compound	space group	system	method	result	measured
PbO	P4/n	-	HSE06+D3	calculated smallest direct gap 2.43 eV; calculated fundamental gap including spin–orbit effects 2.00 eV; mass density 9.08 g/cm3; energy above the convex hull of competing phases 28 meV per atom	PbO (P4/nmm): smallest direct gap 2.84 eV (300 K, optical absorption); PbO (litharge (α, tetragonal), P4/nmm): band gap 1.9 eV; PbO (phase not stated): density 9.53 g/cm³ (specific gravity; yellow lead oxide, sold as litharge)
Ba3Ir4Ge16	I4/mmm	-	r2SCAN+rVV10	calculated bandgap energy 0.00 eV	band gap 0 eV (a metal, no gap)
LiMg2Pd2(001) slab	I4/mmm	-	learned potential, on a structure that it relaxed and DFT didn't	E_ads(H) from an ML potential on its own relaxed geometry without DFT relaxation 0.09 eV; adsorption energy of CO predicted by a machine-learned interatomic potential on its own optimized structure, with no DFT optimization -0.22 eV; machine-learning force field (MLFF) ΔE_ads(H) − ΔE_ads(CO) after MLFF relaxation with no DFT refinement 0.31 eV	-
Tc8NiPd	Amm2	element: Pd	r2SCAN meta-GGA	surface energy of the most stable facet and termination 2.05 J m⁻²; work function of the most stable termination of the lowest-energy surface 4.23 eV; exposed Pd fraction on the most stable surface (top view) 74 %	-
Na2CdTe2	Ibam	-	r2SCAN+rVV10	mean atomic volume 30.7 Å³/atom	-
KHf3N4	P6_3/mmc	-	r2SCAN+rVV10	modulus of elasticity in shear 104 GPa; elastic modulus (E) 258 GPa	-
Ti6GeSi	P-4	-	r2SCAN meta-GGA	modulus of elasticity in shear 70 GPa; elastic modulus (E) 178 GPa	-
YIn(BO3)2	R-3	-	HSE06 hybrid DFT	calculated smallest direct gap 6.29 eV; calculated fundamental gap including spin–orbit effects 5.82 eV; mass density 4.78 g/cm3; energy above the convex hull of competing phases 17 meV per atom	-